Computed values

When W_Ni in fcc nickel (doped with 6.25% tungsten) is calculated with r2SCAN, the DOS near EF (about ±0.4 eV) is 1.124 states/eV per atom, the spin polarization around the Fermi energy is -67.14 %, the total spin magnetic moment of the cell is 7.844 μB and the highest spin moment of any atom is 0.820 μB.
We ran PBEsol on neutral V_Sr in RhIr₃Sr₂ (R3̄m) (24-atom simulation cell, with respect to the elemental phases) and found that its defect formation energy is 3.35 eV.
We ran r2SCAN on a film with its surfaces parallel to the (001) planes of In₂PdCa (roughly 8 angstroms thick) and found that its calculated band gap is 0.00 eV.
We ran PBEsol on AlIn₂Sb₃(010) (Pmmn) (slab thickness = 11.7 Å) and found that its E_surf is 0.42 J/m2.
When Pb substituting for Ga in Mn2Fe4Ga2C (P4/mmm) (12.5% Pb) is calculated with r2SCAN+rVV10, the DOS near EF (about ±0.4 eV) is 0.565 states/eV per atom, the spin polarization around the Fermi energy is -32.21 %, the total spin magnetic moment of the cell is 65.81 μB and the highest spin moment of any atom is 3.075 μB.
We ran PBEsol on InAs (indium arsenide) (P4₂/mnm) and found that its formation enthalpy is -0.13 eV atom⁻¹. Experimentally, InAs (F-43m) has a formation enthalpy of -60 kJ/mol, or -0.311 eV per atom (at 298 K, by tin solution calorimetry).
We ran r2SCAN+SOC on a neutral In-on-Au antisite (next to 6 Au, 1 In, 3 Mg and 4 Sc) in MgSc2Au4In (R-3m) (32-atom cell, from the pure elements) (remark: doubtful: it includes the strain energy of another functional's geometry) and found that its defect formation energy is 0.77 eV.
When Cd_Si in B20 cobalt monosilicide (P2₁3) (1 out of 16) is calculated with r2SCAN (remark: doubtful: the moment doesn't fit the electron count, so bands are partly filled on this k-mesh), the total spin magnetic moment of the cell is 2.961 μB and the highest spin moment of any atom is 0.638 μB.
When a neutral B interstitial in YSc2Zn (P4/mmm) (32-atom cell, from the pure elements) is calculated with LDA (remark: doubtful: it includes the strain energy of another functional's geometry), the defect formation energy is -0.19 eV.
We ran r2SCAN+SOC on MoYN₃(100) (Ama2) (slab thickness = 5.6 Å) and found that its ionization potential (IP) is 4.40 eV.
We ran DD-PBE0 on Zr_Al (site 2 of 2) in CaAl₂O₄ (monocalcium aluminate) (P2₁/m) (1 out of 8) (remark: doubtful: differences from other cells or methods may come from unequal k-meshes, smearings or other settings) and found that its highest spin moment of any atom is 0.382 μB.
When Al₃Ta₂(100) (Fdd2) (slab thickness = 6.8 Å) is calculated with PET-OMAD-S (machine-learned potential), the E_surf is 1.90 J/m2.
When neutral V_Pt (site 3 of 4) in SnPt₉Mg₂ (P4/mmm) (24-atom simulation cell, with respect to the elemental phases) is calculated with optPBE-vdW, the defect formation energy is 1.82 eV.
We ran HISS+SOC on PbB₂Se₄(100) (I422) (slab thickness = 14.8 Å) and found that its calculated Eg (direct) is 2.032 eV.
When the (001) surface of AgCu3 (P4/nmm) (13.7 Å film) is calculated with LDA, the workfunction is 4.60 eV.
We ran PBEsol on V₃Si₂(100) (P4/mbm) (slab thickness = 12.6 Å) and found that its workfunction is 4.54 eV.